Calculated properties

Lu2O2S [#164] / hybrid DFT (HSE06) / calculated band gap: 4.19 eV [experiment: optical gap = 4.48 eV (at an unstated temperature, by diffuse reflectance, on a powder)]